DFT (PBEsol) run on PdCuAu [P2/m], 1:1 superlattice finished: density of electronic states g(E) within roughly 0.4 eV on either side of the Fermi level = 0.435 states/eV per atom
DFT-LDA run on InBPSb [P3m1] finished: calculated density = 5.496 g cm⁻³, mean nearest-neighbour distance = 2.185 Å, unit-cell parameter a = 3.851 Å, c lattice constant = 6.550 Å, mean nearest-neighbour (NN) distance of indium for a coordination number of 4 = 2.543 Å
r2SCAN meta-GGA run on WMnSr₂O₆ [Fm3̄m] finished: maximum local spin moment = 3.700 Bohr magnetons; vs measured: WMnSr2O6 (P21/c): ordered moment 4.54 μB (for Mn, 2.4 K, neutron powder diffraction)
DFT (PBE) run on PtFe₂B₃ [Cmcm] (remark: not the ground state) finished: calculated density = 10.52 g cm⁻³, mean nearest-neighbour distance = 1.995 Å, unit-cell parameter a = 2.989 Å, lattice parameter b = 7.419 Å, c lattice constant = 9.661 Å, mean nearest-neighbour (NN) distance of platinum for a coordination number of 7 = 2.263 Å
PBE+D3(BJ) run on GeSSe [P3m1] finished: elastic tensor component C44 = 10.93 GPa, highest Γ-point phonon frequency of the simulation cell = 346.9 cm^-1, VRH Poisson's ratio = 0.266
LDA (VWN) run on VAsBr, freestanding sheet finished: magnetization M = 0.18 μ_B/atom
BLYP+D3 run on InGaS2, sheet, two layers, turned 180°, S over a hollow (remark: doubtful) finished: electron affinity (EA) = 4.44 eV
DFT-LDA run on CdZn3SeSTe2 [P3m1], 1 + 1 superlattice finished: average volume per atom = 24.8 Å^3/atom
DFT (PBE) run on Ba₂F₂IBr [P2₁/m], 2:2 superlattice finished: εs = 11.1
PBEsol+D3 run on SnSSe, freestanding sheet, two monolayers in the same orientation, selenium above tin (remark: doubtful) finished: electron affinity (EA) = 5.79 eV
DFT-LDA run on NiMnCd₂O₄ [P3m1], 1:1 superlattice (remark: not the ground state; doubtful) finished: density of electronic states g(E) within roughly 0.4 eV on either side of the Fermi level = 0.492 states/eV per atom, maximum local spin moment = 3.514 Bohr magnetons
DFT (PBE) run on Co₂CuMgN [P4/mmm], 2:2 superlattice finished: calculated density = 6.069 g cm⁻³, unit-cell parameter a = 4.103 Å, c lattice constant = 14.29 Å
r2SCAN meta-GGA run on W₂Ta₂CN [P2/m] finished: mean nearest-neighbour (NN) distance of tungsten for a coordination number of 3 = 2.161 Å
PBE+D3(BJ) run on Ta2SiS2, sheet finished: unit-cell parameter a = 3.504 Å, mean nearest-neighbour distance = 2.505 Å, thickness between the outermost atoms = 5.921 Å
MACE-MPA-0 (machine-learned potential) run on ordered Hf₀.₅Ti₀.₅H₂ [P4/nmm], 2:2 superlattice (remark: doubtful: it relaxed to a cell whose proportions differ from the given one's by over 8%) finished: average volume per atom = 8.0 Å^3/atom
r2SCAN meta-GGA run on B2CTe, sheet (remark: doubtful) finished: work function Φ = 2.98 eV
DFT (PBEsol) run on ordered MnAs₀.₅P₀.₅ [P2₁/c], 2:2 superlattice (remark: doubtful) finished: magnetization M = 0.67 μ_B/atom
rVV10 run on ordered Ge₀.₇₅Sn₀.₂₅ [P3m1] finished: calculated band-gap energy = 0.00 eV
HSE06@PBE run on MoSeTe, freestanding sheet, 2L, θ = 180°, Te atop Se (remark: doubtful) finished: electron affinity (EA) = 4.37 eV
r2SCAN meta-GGA run on ordered ZrMo₀.₅W₀.₅N₂ [P6̄m2], 1:1 superlattice finished: calculated band-gap energy = 0.00 eV
r2SCAN meta-GGA run on CsRbCu2S4 [C2/m], 2 + 2 superlattice finished: mean nearest-neighbour (NN) distance of cesium for a coordination number of 8 = 3.589 Å, mean nearest-neighbour (NN) distance of rubidium for a coordination number of 8 = 3.572 Å
MACE-MPA-0 (machine-learned potential) run on PbSnSi₂CGe₃ [Pmm2], 1:1 superlattice finished: average volume per atom = 22.2 Å^3/atom
HSE06 hybrid DFT run on TlLuPI, freestanding sheet (remark: doubtful) finished: ionization potential = 6.12 eV
DFT-LDA run on Sb₂SeTe₂, freestanding sheet, 2L, θ = 180°, Te atop Se (remark: doubtful) finished: electron affinity (EA) = 5.02 eV